Simulation summary

Within SevenNet-l3i5+D3(BJ) (machine-learned potential), beta-InSe in No. 194 (-2% biaxial strain in the (0001) plane) is found to have a V/N of 29.1 Å³ per atom.

Within HSE06, TiPtNi<sub>2</sub>Ge<sub>2</sub> in No. 99 is found to have a V/N of 13.7 Å³ per atom.

Within PBEsol, Sr<sub>2</sub>ErPt<sub>4</sub>Si<sub>3</sub> in No. 115 (-2% biaxial strain in the (001) plane) is found to have a V/N of 19.2 Å³ per atom.

AgSn in Cmcm was studied in optPBE-vdW, where its V/N equals 23.1 Å³ per atom.

Within r2SCAN, CoNi2Zn in P4/mmm is found to have a V/N of 11.1 Å³ per atom.

RbLiAgF<sub>6</sub> in No. 163 was studied in PET-MAD-S 1.6 (machine-learned potential), where its V/N equals 16.6 Å³ per atom.

Within HSE06, Nb<sub>4</sub>W<sub>2</sub>RhCu in No. 166 is found to have a V/N of 16.2 Å³ per atom.

TiZrTaSe<sub>6</sub> in No. 156 (-1.5% biaxial strain in the (0001) plane) was studied in r2SCAN+rVV10, where its V/N equals 22.7 Å³ per atom.

Within AM05, Co2SSe in I-42d is found to have a V/N of 15.9 Å³ per atom.

Pt<sub>3</sub>Cu<sub>4</sub> in No. 160 was studied in MEAM (force field), where its V/N equals 13.5 Å³ per atom.

MgVPO6 in Cm was studied in HSE06, where its V/N equals 12.1 Å³ per atom.

Measurements on unstrained Si (Fd-3m) find a volume of 20.02 Å³/atom (298 K, diffraction). Si in No. 12 (+2.4% biaxial strain in the (010) plane) was studied in Stillinger-Weber (force field), where its V/N equals 21.7 Å³ per atom.

In<sub>4</sub>PAs<sub>2</sub>Sb in No. 82 was studied in PET-OMAD-S (machine-learned potential), where its V/N equals 29.0 Å³ per atom.

In<sub>4</sub>GaP<sub>4</sub>Bi in No. 160 was studied in r2SCAN, where its V/N equals 26.8 Å³ per atom.

Within PBEsol, Zr3Sc3Rh4In6 in Amm2 (at 4 GPa) is found to have a V/N of 18.8 Å³ per atom.

ZrSiS4 in I41/amd (at 1 GPa) was studied in PET-OMat-S (machine-learned potential), where its V/N equals 21.3 Å³ per atom.

Within MACE-MPA-0 (machine-learned potential), BaCa<sub>3</sub>S<sub>4</sub> in No. 65 is found to have a V/N of 26.1 Å³ per atom.

Within r2SCAN+rVV10, CoNiAl2 in P4/mmm is found to have a V/N of 11.4 Å³ per atom.

Within SevenNet-l3i5 (machine-learned potential), Cs<sub>3</sub>SO<sub>4</sub>F in No. 215 is found to have a V/N of 24.2 Å³ per atom.

Within r2SCAN+rVV10, Mn<sub>5</sub>Mo<sub>2</sub> in No. 139 (remark: doubtful) is found to have a V/N of 14.3 Å³ per atom.

TeSO4 in C2/c (at 8 GPa) was studied in SevenNet-l3i5+D3(BJ) (machine-learned potential), where its V/N equals 12.5 Å³ per atom.

PbSi<sub>7</sub>C<sub>3</sub>Ge<sub>5</sub> in No. 160 (at 8 GPa) was studied in PET-MAD-S 1.6 (machine-learned potential), where its V/N equals 16.8 Å³ per atom.

Within PET-OMat-S (machine-learned potential), Bi2SbS4 in Imma is found to have a V/N of 27.1 Å³ per atom.

Pb<sub>3</sub>ZrSn<sub>2</sub>O<sub>9</sub> in No. 8 was studied in PBEsol, where its V/N equals 14.1 Å³ per atom.